First-principles data

Crystal; Space group; System; Method; Remark; Result; experiment
PdCu4Zn5; -; (110) film, about 8 Å thick, with Al for the outermost Zn; DFT (r2SCAN); -; work function 4.75 eV; -
trigonal BiCoRbCl6 (11-20) surface; P312; 10.0 Å film; DFT (r2SCAN); -; largest spin moment on one atom 2.632 μB; -
In3Al2P3As2; Imm2; (100) surface, 4.1 Å film; DFT (r2SCAN); -; electron affinity 3.51 eV; -
tetragonal AlGaCo2Fe2Mn2; P-4m2; -; PBEsol+DMFT; -; "largest lasting moment of a d shell in the paramagnet 2.846 μB; largest instantaneous moment of a d shell 3.165 μB"; -
Mn3ReO6; P21/c; (010) surface, 7.8 Å film; r2SCAN+rVV10; "not the ground state; doubtful"; "density of states within about 0.2 eV of the Fermi level 0.194 states/eV per atom; spin polarisation near the Fermi level -93.58 %"; -
monoclinic Hf3Sr2S8; C2/m; O-for-S substitution (site 2 of 3), 1 in 16; hybrid DFT (HSE06); -; "computed widest gap near the Fermi level 2.694 eV; computed gap between filled and empty levels 2.694 eV"; -
rhombohedral PbPdF6; R-3; O-for-F substitution, 1 in 24; RS-DDH; -; "computed gap between filled and empty levels 3.093 eV; net spin moment of the cell 1 μB; largest spin moment on one atom 0.707 μB"; -
cubic CdLiRb2F6; Fm-3m; neutral interstitial Rb, 40-atom cell, from the pure elements; mBEEF; doubtful: it includes the strain energy of another functional's geometry; formation energy -1.18 eV; -
BiAuPd2; -; slab cut parallel to the (110) plane, about 9 Å thick, with Cu for the outermost Au; DFT (r2SCAN); -; work function 4.53 eV; -
Cs2TcBr6; Fm-3m; (110) surface, 11.1 Å film; DFT (r2SCAN); -; density of states within about 0.2 eV of the Fermi level 1.625 states/eV per atom; -
VCr2Mn3; P4/mmm; -; PET-OMat-S (machine-learned potential); without LO-TO splitting; highest zone-center phonon 297 cm-1; -
Sc6Zn5Si; Cmmm; -; r2SCAN+rVV10; -; density of states within about 0.4 eV of the Fermi level 0.633 states/eV per atom; -
CuAl2-type FeGe2 (100) surface; -; 11.6 Å film; hybrid DFT (HSE06); -; "density of states within about 0.2 eV of the Fermi level 0.290 states/eV per atom; spin polarisation near the Fermi level -10.20 %; largest spin moment on one atom 2.699 μB"; -
monoclinic VSi2O6; C2/c; -; DFT-PBEsol; -; bulk modulus 112 GPa; -
chalcopyrite GaCuSe2; -; Au-for-Cu substitution, 1 in 10; r2SCAN0; -; "computed widest gap near the Fermi level 2.143 eV; computed gap between filled and empty levels 2.143 eV"; undoped GaCuSe2 (chalcopyrite, I-42d): band gap 1.7 eV (direct)
CrCu2Se4; -; 2D form; hybrid DFT (HSE06); -; "computed widest gap near the Fermi level 0.996 eV; computed gap between filled and empty levels 0.996 eV"; -
orthorhombic CoPTe; Pmn2_1; neutral Te-on-P antisite defect, 24-atom cell; hybrid DFT (HSE06); -; density of states within about 0.4 eV of the Fermi level 0.319 states/eV per atom; -
Ti2NbAl3; Cmmm; (100) surface, 9.9 Å film; DFT-PBEsol; -; density of states within about 0.2 eV of the Fermi level 0.801 states/eV per atom; -
tetragonal Zn8Ta (110) surface; I4/mmm; 11.6 Å film; r2SCAN+rVV10+SOC; doubtful: it includes the strain energy of another functional's geometry; surface energy 1.29 J/m2; -
orthorhombic Ni4Pt3Fe; Immm; -; EAM (force field); without LO-TO splitting; highest zone-center phonon 264 cm-1; -
tetragonal Bi2MgSrCs2; P-4m2; neutral Cs-on-Sr antisite defect, 24-atom cell; DFT (r2SCAN); -; "computed widest gap near the Fermi level 0.428 eV; computed gap between filled and empty levels 0.000 eV"; -
SnGeTe2; Cm; (010) surface, 8.6 Å film; HISS; -; computed band gap 0.93 eV; -
orthorhombic TlHgYMg; Imm2; -; HSEsol; -; computed band gap 0.00 eV; -
tetragonal Al4GaN5 (110) surface; I4/m; 13.7 Å film; DFT-PBEsol; -; computed smallest direct gap 2.469 eV; -
orthorhombic PdIrAg6Ru; Imm2; -; SevenNet-l3i5 (machine-learned potential); -; formation energy 0.32 eV/atom; -
trigonal Ga2Ni2ScLa (10-10) surface; P-3m1; 3.7 Å film; DFT-PBEsol; -; density of states within about 0.2 eV of the Fermi level 0.967 states/eV per atom; -
Al; P4132; -; DFT (LDA); -; density of states within about 0.4 eV of the Fermi level 0.391 states/eV per atom; -
tetragonal Zn5Au2Ir (100) surface; I4/mmm; 4.0 Å film; DFT (r2SCAN); doubtful: the cells may differ in a second way, such as a distortion that only some of them made, so their differences needn't come from the stated change; work function 4.35 eV; -
orthorhombic Pt2LaGe (100) surface; Cmcm; 10.2 Å film; PET-OMat-S (machine-learned potential); -; surface energy 0.96 J/m2; -
CaMgPt2Al2; P-3m1; -; DFT (r2SCAN); -; volume 19.0 Å³/atom; -
rutile MgF2; -; -; DFT-PBEsol; -; volume 11.0 Å³/atom; volume 10.73 Å³/atom (diffraction)
orthorhombic InCu3Au; Imma; -; hybrid DFT (HSE06); doubtful: it includes the strain energy of another functional's geometry; formation energy -0.09 eV/atom; -